Measurements on BiSeBr (Pnma) find a smallest direct gap of 1.54 eV (film, room-temperature photoluminescence peak). According to HSE06+D3, a sheet of BiSeBr [P3m1] (4 layers) has a calculated minimum vertical band gap of 1.367 eV and a mh* (harmonic average over directions) of 1.149 m_e.
At the HSE06 level, the (001) facet of cubic tantalum gallium nitride (Ta3Ga2N) [P4132] (3.5 Å film) (remark: doubtful: it includes the strain energy of another functional's geometry) shows a surface energy of 2.55 J m-2.
According to HSEsol, a sheet of Mo3S5Te (remark: doubtful) has an EA of 3.34 eV.
At the HSE06 level, the (11-20) facet of rhombohedral zinc molybdenum fluoride (ZnMoF6) [R-3] (5.2 Å film) shows a total magnetic moment per atom of 0.25 μB per atom.
According to PBEsol, a slab model of the (110) surface of gold silicide (Au4Si) (about 8 Å thick, with Cu for the outermost Au) has a calculated VBM–CBM gap of 0.18 eV.
According to PBEsol, the (11-20) facet of hexagonal magnesium platinum gallium germanide (Mg4Pt2GaGe) [P-6m2] (6.5 Å film) has a surface energy of 1.17 J m-2.
According to HSE06, a neutral Sr-site vacancy (13-fold site) in orthorhombic Sr-Au-Bi compound Sr2Au3Bi [Fmmm] (36-atom cell) has a density of states N(E) averaged over approximately EF ± 0.4 eV of 0.195 states/eV per atom.
According to PBEsol, a neutral Te interstitial in Zr3SnTe8 [P63mc] (24-atom cell) has a density of states N(E) averaged over approximately EF ± 0.4 eV of 0.399 states/eV per atom.
In experiments on TaSe2 (P63/mmc), the work function is 5.5 eV (film, 4 layers, in-situ ultraviolet photoemission). According to rev-vdW-DF2, a sheet of TaSe2 [P-6m2] (4 layers) (remark: doubtful: the cells may differ in a second way, such as a distortion that only some of them made, so their differences needn't come from the stated change) has a workfunction of 5.67 eV.
At the r2SCAN+rVV10 level, tetragonal Ti-Cr compound Ti2Cr (101) [I4/mmm] (14.5 Å film) shows a workfunction of 3.57 eV.
According to PBEsol, rhombohedral Pt-Pd-Ni compound PtPdNi2 [R-3m] has a vt (polycrystal) of 2.415 km/s and an elastic Debye temperature θD of 344.8 K.
At the HISS level, a slab model of the (010) surface of copper indium sulfide (CuInS2) (about 8 Å thick (on the ordered crystal's own axes), with O for the outermost S) shows a calculated VBM–CBM gap of 1.95 eV.
According to SG4, an ultrathin sheet of monoclinic Bi5SbS4Te5 [Cm] (1 layer) has a mh* (harmonic average over directions) of 0.445 m_e.
According to PBEsol+DMFT, tetragonal V-Ni-Ga compound VNiGa [I4mm] has a long-time d-shell moment in the paramagnet (maximum over sites) of 0.313 μ_B and a largest instantaneous d-shell magnetic moment of 1.921 μ_B.
According to HSEsol, the (100) facet of tetragonal barium platinum arsenide (BaPt2As2) [I4/mmm] (6.7 Å film) (remark: doubtful) has a density of states N(E) averaged over approximately EF ± 0.2 eV of 0.363 states/eV per atom.
At the MGGAC level, Al-site Si (site 1 of 2) in trigonal In4Al2P3As3 [P3m1] (1 in 8) (remark: doubtful: the moment doesn't fit the electron count, so bands are partly filled on this k-mesh) shows a calculated max. energy gap near EF of 0.886 eV and a calculated energy gap between occupied and unoccupied states of 0.000 eV.
At the r2SCAN level, Al-site Ga in trigonal Ag-Cu-Al compound Ag4Cu3Al [P3m1] (1 in 4) shows a substitution energy of 0.15 eV.
At the BEEF-vdW level, a neutral In-site vacancy (site 6 of 6) in triclinic In6P2As3Sb [P1] (24-atom cell, from the pure elements) (remark: doubtful: it includes the strain energy of another functional's geometry) shows a defect formation enthalpy ΔHf of 2.54 eV.
According to HSE06, the (010) facet of monoclinic strontium platinum tin arsenide (SrPt2SnAs) [P21/m] (6.7 Å film) has a calculated VBM–CBM gap of 0.00 eV.
According to r2SCAN, the (11-20) facet of trigonal strontium tin telluride (SrSn2Te3) [P-3m1] (6.8 Å film) has an ionisation energy of 4.13 eV.
According to r2SCAN, tetragonal Ti-Co-Cu compound Ti2Co5Cu [I4/mmm] (remark: doubtful) has a total magnetic moment per atom of 0.46 μB per atom.
According to r2SCAN+D4, Zn-site Sb in tetragonal ordered Cd0.25Hg0.5Zn0.25Te [P-42m] (1 in 4) (remark: doubtful) has a total spin magnetic moment of the cell of 0.244 μ_B and a largest on-site spin moment of 0.075 μ_B.
According to r2SCAN, a neutral Sn-site vacancy (next to 4 Si) in triclinic Sn2GeSi9 [P1] (24-atom cell) has an average nearest-neighbor outward relaxation at the defect site of -0.191 angstrom and a maximum displacement of a host atom from its unrelaxed position of 0.302 angstrom.
According to LDA, In substituting for Ge in Ga2Ge2O7 [C2/m] (1 in 6) has a total spin magnetic moment of the cell of 0.984 μ_B and a largest on-site spin moment of 0.103 μ_B.
At the BLYP level, monoclinic Sc-Pd-Au compound Sc2Pd3Au4 (001) [C2/m] (8.0 Å film) shows a density of states N(E) averaged over approximately EF ± 0.2 eV of 0.416 states/eV per atom.
At the r2SCAN level, a neutral Ti-site vacancy (site 2 of 2) in rhombohedral titanium vanadium ruthenium oxide (Ti2VRuO6) [R3] (40-atom cell) shows a density of states N(E) averaged over approximately EF ± 0.4 eV of 0.185 states/eV per atom, a spin polarisation near the Fermi level of 82.53 %, a total spin magnetic moment of the cell of 8 μ_B and a largest on-site spin moment of 1.639 μ_B.
According to PBEsol, Ga-site Si (site 1 of 3) in tetragonal indium gallium antimonide (In2Ga5Sb7) [I-4m2] (1 in 10) (remark: doubtful) has a substitution energy of 1.10 eV.
According to AM05, monoclinic Mg4La4N4SO3 [Cm] (remark: doubtful: it includes the strain energy of another functional's geometry) has a formation energy from the elements of -1.74 eV per atom.
At the r2SCAN+D3(BJ)-ATM level, BaZrNb2O8 [P-3m1] shows a volume of 18.1 Å3/atom.
At the GW (G0W0 from HSE06) level, monoclinic ordered Ba0.5Sr0.5In2O4 [Pm] shows a median energy of optical transitions of 10.43 eV.
According to rigid-ion Morse (force field), orthorhombic ZnSi2O5 [Cmcm] (remark: doubtful: it relaxed to a cell whose proportions differ from the given one's by over 8%) has a volume of 10.0 Å3/atom.
According to PBEsol+D3(BJ), tetragonal ordered Ba0.5Sr0.5MgBi2 (100) [I4mm] (11.6 Å film) has a workfunction of 3.34 eV.